crystal, symmetry, functional, V/N [Å³ per atom], measured
TiSnO4, No. 13, GGA-PBEsol, 11.0, -
SrIF, Pnma, r²SCAN, 28.2, -
thorium(IV) nitride (Th3N4), No. 166, HSE, 16.8, volume = 16.96 Å³/atom (diffraction)
tungsten diselenide (WSe2), No. 187, r2SCAN+D4, 22.7, WSe2 (P63/mmc): volume = 20.15 Å³/atom (diffraction)
Hf2ZrHgB4, No. 187, r²SCAN, 12.9, -
YbCoC2, No. 38, r²SCAN, 11.7, -
RbY2F7, No. 65, r²SCAN, 17.2, -
I-copper tungsten sulfide, No. 121, r²SCAN, 20.8, -
Ti2CSb, No. 194, r²SCAN, 14.9, -
NaBa2TcH6, No. 225, r²SCAN, 13.6, -
NiBi6Br, No. 8, r2SCAN+rVV10, 31.6, -
Li6SrSi, No. 166, r²SCAN, 22.3, -
Cr2Se2ICl, Pmm2, r2SCAN+rVV10, 24.3, -
PaZrTc2, Fm-3m, r²SCAN, 18.9, -
Cs2AuF, No. 11, r2SCAN+rVV10, 35.1, -
Na3VO2F4, P1, r2SCAN+rVV10, 12.3, -
indium triphosphide (InP3), No. 166, r2SCAN+rVV10, 20.0, volume = 19.79 Å³/atom (diffraction)
Sc4N2S3, No. 12, r2SCAN+rVV10, 17.3, -
Gd3NF6, No. 44, r²SCAN, 13.2, -
Na3As7, No. 160, r2SCAN+rVV10, 24.1, "Na3As7 (P21/c): volume = 27.23 Å³/atom (293 K, diffraction)"
LiLuO2, No. 166, r²SCAN, 11.5, -
CsCaICl2, No. 140, r2SCAN+rVV10, 35.1, -
Bi2Be2O5, C2/c, r²SCAN, 11.7, -
Cd6PdO8, No. 225, HSE, 13.4, -
CsLiHf2S5, Cmcm, r2SCAN+rVV10, 24.7, -
Zr2CN, P4/mmm, r²SCAN, 12.6, -
NiTl, No. 191, r2SCAN+rVV10, 17.8, -
Rb2BiF5, No. 99, r²SCAN, 26.4, -
crednerite CuMnO2, -, r2SCAN+U, 11.6, volume = 11.38 Å³/atom (diffraction)
NbW, No. 74, r²SCAN, 16.8, -
BaPH, No. 160, r²SCAN, 24.9, -
TiMoP2, No. 187, GGA-PBEsol, 14.4, -